Simulation summary

Task: estimate the PBEsol result for ZrCd$_2$ in Fd-3m (remark: without LO-TO splitting).
Answer: top optical phonon 252 cm⁻¹

Q: What does PBEsol give for KIn$_2$Ga in F-43m (remark: without LO-TO splitting)?
A: The top optical phonon is 171 cm⁻¹.

Task: estimate the PBE result for Li$_2$NbBiO$_6$ in R-3 (+2.25% biaxial strain in the (0001) plane, other dimensions held) (remark: without LO-TO splitting).
Answer: top optical phonon 689 cm⁻¹

Q: What does PBE give for wurtzite CdTe in P63mc (remark: without LO-TO splitting)?
A: The top optical phonon is 135 cm⁻¹.
In experiments on CdTe (F-43m), the highest zone-centre phonon is 141 cm⁻¹ (Raman scattering).

Q: What does PBEsol give for L12 Ag3Au in Pm-3m (remark: without LO-TO splitting)?
A: The top optical phonon is 172 cm⁻¹.

Task: estimate the LDA result for GaPSe$_3$ in R-3 (remark: without LO-TO splitting).
Answer: top optical phonon 447 cm⁻¹

Q: What does SevenNet-l3i5 (machine-learned potential) give for Sc$_2$Fe$_2$N$_3$Cl$_3$ in P-6m2 (remark: not the ground state; without LO-TO splitting)?
A: The top optical phonon is 606 cm⁻¹.

Task: estimate the GFN1-xTB (tight binding) result for Sn$_5$Ge$_5$Si$_2$ in Cm (remark: without LO-TO splitting).
Answer: top optical phonon 416 cm⁻¹

Q: What does LDA give for SiSe$_2$ in P3$_1$21 (remark: without LO-TO splitting)?
A: The top optical phonon is 435 cm⁻¹.
As measured, SiSe2 (bulk chain structure of edge-sharing tetrahedra, Ibam) has a highest zone-centre phonon of 515 cm⁻¹ (Raman).

Q: What does PBE+D3(BJ) give for ordered In$_{0.5}$Ga$_{0.5}$Se in P-3m1 (remark: without LO-TO splitting)?
A: The top optical phonon is 264 cm⁻¹.

Q: What does GFN1-xTB (tight binding) give for wurtzite GaN in P6$_3$mc (-2.4% uniaxial strain along [1-100]) (remark: without LO-TO splitting)?
A: The top optical phonon is 464 cm⁻¹.
When unstrained GaN (P63mc) is measured, the highest zone-centre phonon is 692 cm⁻¹ (300 K, inelastic x-ray scattering).

Task: estimate the r²SCAN result for inverse perovskite Ca$_3$SnO (remark: without LO-TO splitting).
Answer: top optical phonon 304 cm⁻¹

Q: What does PET-OMat-S (machine-learned potential) give for Ag$_2$CuSn in Pmm2 (remark: without LO-TO splitting)?
A: The top optical phonon is 163 cm⁻¹.

Task: estimate the PET-OMat-S+D3(BJ) (machine-learned potential) result for cinnabar-type HgSe (remark: without LO-TO splitting).
Answer: top optical phonon 209 cm⁻¹
In experiments on HgSe (F-43m), the highest zone-centre phonon is 133 cm⁻¹ (90 K, Raman scattering).

Task: estimate the PBE+D3(BJ) result for ZrSe$_2$ in P-3m1 (+1% uniaxial strain along [1-100]) (remark: without LO-TO splitting).
Answer: top optical phonon 246 cm⁻¹

Q: What does r²SCAN give for ordered Al$_{0.5}$In$_{0.5}$ in P4/mmm (+4.5% uniaxial strain along [001]) (remark: without LO-TO splitting)?
A: The top optical phonon is 202 cm⁻¹.